WFe14Al in P4/mmm was studied in r2SCAN meta-GGA, where its formation energy per atom equals -0.01 eV atom⁻¹.

ZrSe₅ in Cmcm, no. 63 was studied in rev-vdW-DF2, where its magnetic moment equals 0.00 Bohr magnetons per atom.

Au₃HfTe₄ in P4̄3m, no. 215 was studied in r²SCAN+rVV10, where its bulk modulus K equals 33 GPa.

MgZn₃S₄ in P4̄3m, no. 215 was studied in the Wannier-Mott model (on r²SCAN's masses and permittivity) (remark: by the Wannier-Mott model), where its S_1 exciton binding energy on the G₀W₀ band structure equals 0.0803 eV.

Within HSE06 hybrid DFT, Ag₂AlBSe₄ in I4̄, no. 82 is found to have a calculated energy gap of 2.36 eV.

Within r2SCAN meta-GGA, TaNi9Sb2 in P4/mmm is found to have a calculated energy gap of 0.00 eV.

Within PBE0, Li₈Fe₄O₁₁ in P1, no. 1 is found to have a ρ of 3.59 g/cm3 and an energy above the lowest-energy combination of other phases of 30 meV per atom.

hexagonal Mn₅Si₃ was studied in r2SCAN meta-GGA, where its magnetic moment equals 1.75 Bohr magnetons per atom.

Within G₀W₀@r²SCAN, before the exciton, LiSnSe₂ in Cm, no. 8 is found to have a calculated G0W0 band gap without excitonic effects of 2.42 eV.

Within derived from the RPA on formation and cohesion (on r²SCAN's orbitals), SrMgH₄ in Cmc2₁, no. 36 is found to have a random-phase approximation (RPA) formation energy E_f normalized per H atom of -0.724 eV.

fluorite-type PtIn₂ (compare: mixture) was studied in DFT-LDA, where its volume V calculated within the local density approximation (LDA) equals 20.96 Å³/atom and its E_form calculated within the LDA equals -0.505 eV atom⁻¹. In the lab, it shows a volume of 21.37 Å³/atom (diffraction).

The (101̄0) facet of NiAs-type ScTe was studied in r2SCAN meta-GGA, where its work function φ equals 3.72 eV.

Within PBEsol+DMFT at 600 K with a fixed double counting, hexagonal Mn₃Sn is found to have a magnetic-ion contribution to the states at the poorer edge of the DMFT gap (0 if there is no gap or a wide band sets it) of 0.00 % and an average long-lived magnetic moment of the Mn atoms from DMFT of 3.45 μ_B.

PbMn₂O₆ in P3̄1m, no. 162 was studied in r²SCAN+U, where its mean atomic volume equals 10.7 Å³/atom.

Within r2SCAN meta-GGA, the (001) facet of LiSb₃O₄Cl₂ in Amm2, no. 38 (remark: may be polar) is found to have a surface energy of 0.36 J/m2.

Within r²SCAN+rVV10, AsSCl in P2₁/c, no. 14 is found to have a ρ of 3.19 g/cm3, an energy above the lowest-energy combination of other phases of 6 meV per atom and a cohesive energy (E_coh) of 2.98 eV atom⁻¹.